When Sn2FeNbO6 in P4/mmm is calculated with LDA, the magnetic moment is 0.29 μB/atom.
We ran PBE+U on Sr3PbV2O9 in P-62c and found that its magnetic moment is 0.00 μB/atom.
When Li4VCr3O8 in C2 is calculated with r²SCAN, the magnetic moment is 0.06 μB/atom.
When Rb2MnNiF8 in P21/c is calculated with r²SCAN, the magnetic moment is 0.42 μB/atom.
We ran r²SCAN on Ru3Co2Ni in P-3m1 and found that its magnetic moment is 0.88 μB/atom.
When FeCuMn4O8 in F-43m is calculated with PBEsol (remark: not the ground state), the magnetic moment is 0.93 μB/atom.
We ran r²SCAN on FeCo3 in P4/mmm and found that its magnetic moment is 2.03 μB/atom.
When MnPS3 in C2/m is calculated with SCAN (remark: not the ground state), the magnetic moment is 1.00 μB/atom.
We ran LDA on Ni9Al2Ge in P4/mmm and found that its magnetic moment is 0.10 μB/atom.
When schafarzikite (FeSb2O4) is calculated with LDA, the magnetic moment is 0.57 μB/atom.
We ran r²SCAN on orthorhombic perovskite LuCoO3 and found that its magnetic moment is 0.00 μB/atom.
When Hf2MoMnAl2 in Amm2 (+1% biaxial strain in the (010) plane) is calculated with PBE, the magnetic moment is 0.21 μB/atom.
When Cr2OSI2 in Pmm2 is calculated with LDA+U, the magnetic moment is 1.00 μB/atom.
When NaMnF4 in P21/c (+2% biaxial strain in the (001) plane) is calculated with PBE, the magnetic moment is 0.67 μB/atom.
We ran PBEsol on Co2AgCu in P2/m (under biaxial strain of +0.75% in the (001) plane) and found that its magnetic moment is 0.82 μB/atom.
We ran PBEsol on AuNi6Al in P4/mmm and found that its magnetic moment is 0.24 μB/atom.
When MnFe2Ni9 in P4/mmm is calculated with revPBE, the magnetic moment is 1.20 μB/atom.
We ran rev-vdW-DF2 on Mn2SbBr in R3m (on the lattice of Mn2AsBr) and found that its magnetic moment is 0.01 μB/atom.
We ran rev-vdW-DF2 on Fe3CoTe4 in P-4m2 (under biaxial strain of -3% in the (001) plane) and found that its magnetic moment is 0.72 μB/atom.
When Fe2Pt3Ni3 in P4mm is calculated with r²SCAN, the magnetic moment is 1.24 μB/atom.
We ran WC on CuAl2O4 in Fd-3m (remark: doubtful: a missing or small moment may come from starting with too little spin, or none) and found that its magnetic moment is 0.00 μB/atom.
When BaMn2Bi2 in I4/mmm is calculated with revTPSS, the magnetic moment is 0.00 μB/atom.
When Fe4Co5Ni in P4/mmm is calculated with r²SCAN, the magnetic moment is 2.12 μB/atom.
We ran LAK on LaMn2Si2 in I4/mmm and found that its magnetic moment is 0.88 μB/atom. Experiment gives it a net moment of 0.688 μB/atom (give or take 0.08, the ferromagnetic component of a canted order, at 3 K, by neutron diffraction, on a powder).
We ran PBE on Pt3CoNi8 in Pmmm (same cell size and shape as Fe3CoNi8) and found that its magnetic moment is 0.60 μB/atom.
When MnFe3 in P4/mmm (under biaxial strain of +2% in the (110) plane) is calculated with LDA, the magnetic moment is 1.81 μB/atom.
We ran PBE on TiV2NbO8 in Cmm2 (-2% uniaxial strain along [001]) and found that its magnetic moment is 0.25 μB/atom.
We ran rev-vdW-DF2 on CrSe2 in P-3m1 (-3% biaxial strain in the (0001) plane) and found that its magnetic moment is 0.72 μB/atom.
When NiCoPt2 in Cmmm is calculated with vdW-DF-cx, the magnetic moment is 0.79 μB/atom.
When GaFeO3 in R32 (under biaxial strain of +1.2% in the (11-20) plane) is calculated with PBE (remark: not the ground state), the magnetic moment is 1.00 μB/atom. Experiment gives unstrained GaFeO3 (orthorhombic Pc2_1n, Pna21) a saturation moment per atom of 0.09 μB (ceramic, 5 K, vibrating sample magnetometry).
When L10 NiPt (collinear AFM, moments changing sign from one (100) plane to the next) is calculated with r²SCAN, the magnetic moment is 0.00 μB/atom. Experiment gives NiPt (disordered, Fm-3m) a saturation moment per atom of 0.25 μB (disordered, vibrating sample magnetometer).
When Fe4Co3Pt in P4/mmm (under biaxial strain of -1% in the (100) plane) is calculated with PBE, the magnetic moment is 2.14 μB/atom.